{"formula": "orthorhombic Si₂As₂Te", "sg": "Cmc2₁", "xc": "r2SCAN", "E_form [eV atom⁻¹]": -0.04}
{"formula": "orthorhombic CeTi₃N₅", "sg": "Cmcm", "xc": "PBE", "E_form [eV atom⁻¹]": -1.50}
{"formula": "tetragonal Na₈Li₂₅F₃₃", "sg": "I4/mmm", "xc": "r2SCAN+rVV10", "E_form [eV atom⁻¹]": -3.11}
{"formula": "triclinic Lu₃YAc₄O₁₂", "sg": "P-1", "xc": "r2SCAN", "E_form [eV atom⁻¹]": -3.76}
{"formula": "orthorhombic AsF₃ (trifluoroarsine)", "sg": "Pna2₁", "xc": "r2SCAN+D4", "E_form [eV atom⁻¹]": -2.28}
{"formula": "HfFeGe", "sg": "P-62m", "xc": "r2SCAN", "E_form [eV atom⁻¹]": -0.54}
{"formula": "cubic Ba₂FeSbO₆", "sg": "Fm-3m", "xc": "r2SCAN+U", "E_form [eV atom⁻¹]": -2.43}
{"formula": "orthorhombic NaBeBN₂", "sg": "Pbcm", "xc": "r2SCAN", "E_form [eV atom⁻¹]": -1.04}
{"formula": "monoclinic SbAs₂S₃I₃", "sg": "P2₁", "xc": "r2SCAN+D4", "E_form [eV atom⁻¹]": -0.23}
{"formula": "CuInSnSe4", "sg": "I-4", "xc": "r2SCAN+rVV10", "E_form [eV atom⁻¹]": -0.48}
{"formula": "hexagonal Zr₅ZnGe₃", "sg": "P6₃/mcm", "xc": "r2SCAN", "E_form [eV atom⁻¹]": -0.76}
{"formula": "cubic CsRb₂Rh", "sg": "Fm-3m", "xc": "r2SCAN", "E_form [eV atom⁻¹]": 0.62}
{"formula": "cubic Ba₂NiMnO₆", "sg": "Fm-3m", "xc": "r2SCAN+U", "E_form [eV atom⁻¹]": -2.03}
{"formula": "HgZnPo2", "sg": "P41212", "case": "no spin", "xc": "r2SCAN+rVV10", "E_form [eV atom⁻¹]": -0.08}
{"formula": "trigonal CsAlMo₂O₈ (caesium aluminium molybdate)", "sg": "P-3", "xc": "r2SCAN", "E_form [eV atom⁻¹]": -2.45}
{"formula": "monoclinic Be₂BPS₆", "sg": "C2", "xc": "HSEsol", "E_form [eV atom⁻¹]": -0.65}
{"formula": "tetragonal NaTlO₂", "sg": "I4₁/amd", "xc": "r2SCAN", "E_form [eV atom⁻¹]": -1.20}
{"formula": "cubic CuTaF₆", "sg": "Fm-3m", "xc": "r2SCAN", "E_form [eV atom⁻¹]": -2.89}
{"formula": "monoclinic Y₈P₃I₈", "sg": "P2/m", "xc": "r2SCAN+rVV10", "E_form [eV atom⁻¹]": -1.61}
{"formula": "orthorhombic CaTaO₂N (calcium tantalum oxynitride)", "sg": "P2₁2₁2₁", "xc": "HSE06+D3", "E_form [eV atom⁻¹]": -2.56}
{"formula": "orthorhombic SrCuFe₂O₅", "sg": "Cmcm", "xc": "r2SCAN+U", "E_form [eV atom⁻¹]": -1.81}
{"formula": "greenockite (cadmium monosulfide)", "xc": "HSEsol", "E_form [eV atom⁻¹]": -0.76, "measured": "formation enthalpy = -149 kJ/mol (give or take 0.021, at 298 K, by oxide melt solution calorimetry)"}
{"formula": "monoclinic NaLiGeS₃", "sg": "Cc", "xc": "r2SCAN+rVV10", "E_form [eV atom⁻¹]": -1.01}
{"formula": "orthorhombic Fe₃GaO₆", "sg": "Pna2₁", "xc": "r2SCAN", "E_form [eV atom⁻¹]": -1.76}